Simulation summary

GFN1-xTB (tight binding) run on zinc blende boron monophosphide, +0.75% uniaxial strain along [111] finished: volume = 12.0 Å³ per atom; vs lab value: unstrained BP (F-43m): volume = 11.77 Å³/atom (diffraction)
PBEsol run on Ti2TaNbC4 in No. 123 finished: density of states within about 0.2 eV of the Fermi level = 0.311 states/eV per atom, shear modulus (Hill average) = 222.2 GPa, Young's modulus (Hill average) = 535.5 GPa, elastic constant C11 = 589.3 GPa, elastic constant C12 = 200.5 GPa, elastic constant C13 = 114.9 GPa
PET-OMAD-S (machine-learned potential) run on ordered Mg0.5Zn0.5Te in No. 160 finished: volume = 30.6 Å³ per atom
PBEsol run on KMgP in No. 129 finished: volume = 24.5 Å³ per atom
GLLB-SC run on KNa2CuO2 in I4mm, at 8 GPa (remark: doubtful) finished: hole mass (harmonic mean over directions) = 2.838 m_e
MACE-MPA-0 (machine-learned potential) run on zinc blende ZnS in No. 216, +0.75% uniaxial strain along [111] finished: volume = 20.3 Å³ per atom; vs lab value: unstrained ZnS (F-43m): volume = 19.09 Å³/atom (diffraction)
LDA run on alpha-B in R-3m, -2.4% biaxial strain in the (10-10) plane finished: hole mass (harmonic mean over directions) = 0.282 m_e; vs lab value: unstrained B (β-rhombohedral, R-3m): hole mass = 1.8 m_e
r2SCAN run on β-cristobalite SiO2 in I-42d, -2% uniaxial strain along [001] finished: electron effective mass = 0.54 electron masses; vs lab value: SiO2 (amorphous): electron mass = 0.5 m_e (film, tunnelling effective mass, thermally grown thin oxide, Fowler-Nordheim tunnelling)
PBEsol run on WIr2Ag in No. 123 finished: bulk modulus = 252 GPa
LDA run on hcp Pb in P63/mmc finished: volume = 28.8 Å³ per atom; vs lab value: volume = 29.31 Å³/atom (diffraction)
PET-MAD-S 1.6 (machine-learned potential) run on NaTlO2 in No. 166 finished: mean lattice thermal conductivity at 300 K = 5.652 W/(m K), lattice thermal conductivity across the c axis at 300 K = 6.446 W/(m K), lattice thermal conductivity along the c axis at 300 K = 4.065 W/(m K), mean lattice thermal conductivity at 300 K with a single isotope of each element = 5.659 W/(m K)
PBEsol run on rock salt lanthanum monosulphide in No. 225 finished: lattice constant a = 5.803 Å, density = 5.811 g/cm³, mean distance to the nearest neighbour = 2.902 Å, mean distance from La to its 6 nearest neighbours = 2.902 Å; vs lab value: a = 5.857 Å (rocksalt, powder XRD), density = 5.61 g/cm³ (x-ray)